copper gallium oxide (CuGaO2) (space group #156), external pressure of 2 GPa
functional: PBE
volume per atom: 12.2 Å³/atom
lab value: CuGaO2 (R-3m) at ambient pressure: volume = 11.32 Å³/atom (diffraction)

Sn4MoS10 (space group #164)
functional: rVV10
volume per atom: 22.6 Å³/atom